DFT results

| formula | symmetry | system | functional | remark | result | experiment |
|---|---|---|---|---|---|---|
| Ti3Ir3Al2 | P4/mmm | (110) surface plane | r2SCAN | - | WF 4.43 eV | - |
| La3Pt4Zn7 | Immm | - | r2SCAN | - | ΔE_f -0.73 eV/atom | - |
| Zr8Si | I4/mmm | - | r2SCAN | - | net magnetization 0.00 μB per atom | - |
| Mg2RhCu3 | R-3m | (21-31) surface plane | r2SCAN | - | WF 3.95 eV | - |
| antiperovskite La3InN | - | - | r2SCAN+rVV10 | - | net magnetization 0.00 μB per atom | - |
| AgV2O6 | P-1 | - | HSE06 | the magnetic order is undecided | net magnetization 0.11 μB per atom | - |
| As3Se4 | R-3m | face: (0 0 1) | RPBE | on (0001) | potential of zero charge (RPBE) -0.39 V; areal double-layer capacitance C_dl from DFT-RPBE 12.6 μF/cm² | - |
| Y5Al3C4 | P4/mbm | - | r2SCAN+rVV10 | - | ΔE_f -0.54 eV/atom | - |
| Bi4MgO8 | P-1 | - | r2SCAN | - | net magnetization 0.00 μB per atom | - |
| Zn2TiO4 | Imma | (211) surface plane | r2SCAN | - | surface energy 1.05 J/m² | - |
| SrCa2O3 | P-3m1 | - | an estimate of Ce³⁺'s light (r2SCAN+U ΔSCF and a learned potential's force constants, scaled to measurement) | - | est. Ce(III) 5d-to-4f transition energy in emission 2.04 eV | - |
| HfF4 | C2/c | - | r2SCAN | - | average volume per atom 12.0 Å3/atom | volume = 11.89 Å³/atom (diffraction) |
| Ag5Au2 | C2/c | - | r2SCAN | - | net magnetization 0.00 μB per atom | - |
| Hf2Ta2C3 | R-3m | - | r2SCAN | - | ΔE_f -0.92 eV/atom | - |
| CuAlCl4 | P-42c | (101) surface | r2SCAN | - | surface energy 0.10 J/m² | - |
| Ni4Ge3Si | P21/m | (210) surface plane, nonmagnetic calculation | r2SCAN | - | surface energy 1.53 J/m² | - |
| MnFeCo2 | P4/mmm | dilute Mg solute | r2SCAN | - | Mg solution enthalpy 0.97 eV; solution energy of Mg referenced to its chemical potential at saturation 0.97 eV; V(cell with one Mg solute) − V(pristine cell) 1.9 Å3 | - |
| Mg2In2Se4S | P-3m1 | - | HSE06+D3 | - | calculated minimum direct band gap 1.79 eV; calculated electronic band gap E_g with SOC included 1.66 eV; ρ 4.86 g/cc; energy above the convex hull of competing phases 38 meV per atom | - |
| Na6Fe(SO4)4 | P21/c | - | a learned potential, on slabs that it relaxed and DFT didn't | - | average surface energy of the equilibrium crystal shape from slabs relaxed with a machine-learned potential rather than DFT 0.48 J/m²; area fraction of the dominant facet family in the Wulff shape (MLIP-relaxed slabs, no DFT relaxation) 49 %; flatness of the Wulff construction from slabs optimized with a machine-learned interatomic potential and not with DFT 1.24; Wulff shape elongation (MLIP-relaxed slabs, no DFT relaxation) 1.11; Wulff shape sphericity (MLIP-relaxed slabs, no DFT relaxation) 0.913 | - |
| Ag2W2O7 | P-1 | - | r2SCAN | - | calculated energy gap 1.81 eV | - |
| Sr5Ti2N6 | P-1 | - | r2SCAN | - | average volume per atom 17.5 Å3/atom | - |
| ZrAg20Au15 | Pmm2 | dilute limit of Zr doping | r2SCAN | with the Zr on Ag | impurity solution enthalpy -0.76 eV; enthalpy of solution of the dopant at saturation 1.11 eV; change in supercell volume induced by a single dopant atom 4.8 Å3; binding energy E_bind between a dopant atom and a vacancy 0.13 eV | - |
| Pd23ZnSb12Te12 | R3 | - | r2SCAN | - | ρ 8.93 g/cc; energy above the convex hull of competing phases 25 meV per atom; cohesion energy 3.59 eV/atom; D(E_F) 0.42 per eV per atom | - |
| Ba4FeTaO8 | Cmmm | - | r2SCAN | - | average volume per atom 15.8 Å3/atom | - |